monoclinic LiMnO2 (C2/m); r²SCAN (remark: not the ground state); density 4.222 g/cm³; mean distance to the nearest neighbour 1.962 Å; lattice constant a 5.457 Å; lattice constant b 2.808 Å; lattice constant c 5.376 Å; β of the conventional cell 116.3 °; vs experiment: a = 5.439, b = 2.809, c = 5.388 Å (neutron powder diffraction, on the paper's own axes); LiMnO2 (orthorhombic, Pmmn): density = 4.2 g/cm³